Computed values

| compound | symmetry | case | theory | remark | result | observed |
|---|---|---|---|---|---|---|
| HgZn4TeS4 | P1 | - | r²SCAN | - | ΔE_f -0.7 eV/atom | - |
| LuRhF6 | R-3 | - | WC | doubtful | CBM effective mass 1.68 m_0 | - |
| Ta2NbGeSi5 | C2 | - | PBEsol | without LO-TO splitting | ω_max(Γ) 402 cm⁻¹ | - |
| Ti2Te3 | R-3m | - | rev-vdW-DF2 | - | mean density of states in a window of roughly ±0.2 eV centred on E_F 1.035 states/eV per atom; spin polarization around the Fermi energy 58.20 %; largest local spin magnetic moment μ_spin 0.645 μ_B | - |
| In3Ga2As5 | Imm2 | - | HSE06 | - | CBM effective mass 0.03 m_0 | Ga0.4In0.6As (alloy, F-43m): electron mass = 0.038 m_e (300 K, n-type, n = 1e18 to 1e19 cm-3, infrared reflectivity) |
| Ca2MgS3 | P-3m1 | - | LMBJ | - | CBM effective mass 0.54 m_0 | - |
| HfZn2Ge | P4/mmm | - | PET-MAD-S 1.6 (machine-learned potential) | without LO-TO splitting | ω_max(Γ) 210 cm⁻¹ | - |
| kesterite Cu2ZnGeS4 | I-4 | +1.5% biaxial strain in the (110) plane | PBE0-1/3 | - | calculated minimum direct band gap 3.315 eV | unstrained Cu2ZnGeS4 (I-4): band gap = 2.11 eV (10 K, optical transmission) |
| CsCuO | Cmcm | - | PBEsol | - | lowest zone-centre optic mode frequency (negative when imaginary) 36.39 cm⁻¹; lattice thermal conductivity at room temperature, averaged over x, y and z 1.269 W/m·K; mean κ_lat of the monoisotopic crystal at room temperature 1.282 W/m·K | - |
| SrLaS2F | P4/nmm | - | HISS+SOC | - | calculated minimum direct band gap 1.380 eV; harmonic average of the effective mass of holes over crystal directions 1.338 m_0 | - |
| InGa3AlN5 | R3m | - | PBEsol | doubtful | ε_s 11 | - |
| Ti2CGe MAX phase | P63/mmc | - | r²SCAN | - | ρ(300 K) 19 uOhm cm | resistivity = 30 μΩ cm (211 MAX phase, 300 K) |
| Ba3TaNbO8 | R3m | - | MACE-MPA-0 (machine-learned potential) | - | max. Γ phonon freq. (computed cell) 822.6 cm⁻¹ | - |
| half-Heusler TaFeSb | F-43m | +2.4% biaxial strain in the (111) plane | r²SCAN | - | a-axis lattice constant 5.973 Å; ρ 11.19 g cm⁻³; mean NN distance 2.514 Å; minimum first-shell distance around Fe 2.498 Å; distance from Fe to its farthest first-shell neighbor 2.615 Å; strain perpendicular to the (111) plane -2.001 % | unstrained TaFeSb (cubic half-Heusler, F-43m): a = 5.938 Å (ceramic, powder XRD) |
| InHCl | Immm | - | r²SCAN | doubtful: it relaxed to a cell whose proportions differ from the given one's by over 8% | cell volume per atom 34 Å3/atom | - |
| KSnS3 | P-1 | - | LDA | - | cell volume per atom 25 Å3/atom | - |
| Li2TeI6 | P-31m | - | optB88-vdW | - | calculated minimum direct band gap 1.426 eV | - |
| ordered Mg0.5Hg0.5S | P3m1 | - | PET-OMAD-S (machine-learned potential) | - | bulk elastic modulus 57 GPa | - |
| Sr6AlFeO2 | Fm-3m | - | PBEsol+SOC | - | net magnetic moment μ 0.2 μB/atom | - |
| α-SnS | Pnma | -2% uniaxial deformation along [001] | HISS | - | calculated bandgap 1.5 eV | unstrained SnS (alpha-SnS, orthorhombic Pnma): band gap = 1.05 eV |
| CoPt3 | Pm-3m | - | HSE06 | - | net magnetic moment μ 0.9 μB/atom | saturation moment per atom = 0.61 μB |
| BaZnO2 | P3121 | - | r2SCAN+D3(BJ) | - | ΔE_f -2.3 eV/atom | - |
| ZnWSe4 | C2/c | - | optB88-vdW | - | mean density of states in a window of roughly ±0.4 eV centred on E_F 0.296 states/eV per atom | - |
| KLiSe | P4/nmm | - | PBEsol+D3(BJ) | - | calculated minimum direct band gap 2.904 eV | - |